Computed values

[DFT (r2SCAN)] VB in I41/amd: volume per atom = 9.0 A^3/atom [experimental value: VB (Cmcm): volume 9.43 Å³/atom (diffraction)]
[DFT (r2SCAN)] ZrTiCuAu in P4mm: volume per atom = 17.1 A^3/atom
[DFT (r2SCAN)] LaPd2Sn in P63/mmc: volume per atom = 22.2 A^3/atom
[DFT (r2SCAN)] Li5IrO5 in C2/m: volume per atom = 9.3 A^3/atom
[DFT (r2SCAN)] Co4Ni in Immm: volume per atom = 10.7 A^3/atom
[r2SCAN+rVV10] La4SiAsSe2 in P2/m: volume per atom = 29.2 A^3/atom
[r2SCAN+rVV10] Tl4YNp3Se8 in R-3m: volume per atom = 29.7 A^3/atom
[DFT (r2SCAN)] Co10GeB3 in Fm-3m: volume per atom = 9.8 A^3/atom